Computed values

crystal, symmetry, case, experiment, method, remark, mean atomic volume [A^3/atom]
HgCu2SiSTe3, "Cm, no. 8", -, -, r2SCAN, -, 25.7
CrTa7, "Pmmm, no. 47", -, -, PBEsol, -, 16.9
WUB4, "Cmmm, no. 65", -, -, HSE06, doubtful, 10.6
hexagonal-diamond germanium, "P6_3/mmc, no. 194", +4.5% biaxial strain in the (11-20) plane, "unstrained Ge (Fd-3m): volume = 22.64 Å³/atom (298 K, diffraction)", LDA, -, 23.9
InCu7, "Fm-3m, no. 225", -, -, PBEsol, -, 12.5
Pt2LaCaSi4, "Amm2, no. 38", -, -, PBEsol, -, 18.8
Zn2Cd6Se5Te3, "P3m1, no. 156", -, -, HSE06, -, 29.8
Ni7Nb, "Fm-3m, no. 225", -, -, SevenNet-0 (machine-learned potential), -, 11.7
Y2AsTe, R-3m, -, -, TM, -, 26.3
InAlPt, "P4/nmm, no. 129", +1.5% uniaxial strain along [100], -, SevenNet-0 (machine-learned potential), -, 20.1
Pb4Cd2Se3Te3, Cm, at 4.5 GPa, -, MACE-MPA-0 (machine-learned potential), -, 27.9
Au4Ag3CdIn, P-1, P-1 order with 67% unlike pairs, -, r2SCAN, -, 18.1